First-principles data

According to optB88-vdW, C₂Ge₄Si₅Sn (Pm) has a volume of 18.9 Å³/atom.
According to MACE-MPA-0 (machine-learned potential), Cu₉Mg₂Pr (P6₃/mmc) has a volume of 15.2 Å³/atom.
According to PBE, Rb2AuInBr6 (Fm-3m) has a volume of 34.3 Å³/atom.
According to PBE, C₂CdPt (P4/nmm) (at 10 GPa) has a volume of 12.9 Å³/atom.
At the PBEsol level, Se₂SnZn (I4/mcm) shows a volume of 21.3 Å³/atom.
According to PET-OMat-S (machine-learned potential), AlMnNi (P6₃/mmc) (uniaxially strained by +2% along [1-100]) has a volume of 12.6 Å³/atom.
At the CHGNet 0.3.0 (machine-learned potential) level, L12 PdCu3 (Pm-3m) shows a volume of 12.8 Å³/atom. In the lab, it shows a volume of 12.56 Å³/atom (diffraction).
At the PBE level, NbAsI (Cm) (-1.5% uniaxial strain along [100]) shows a volume of 25.9 Å³/atom.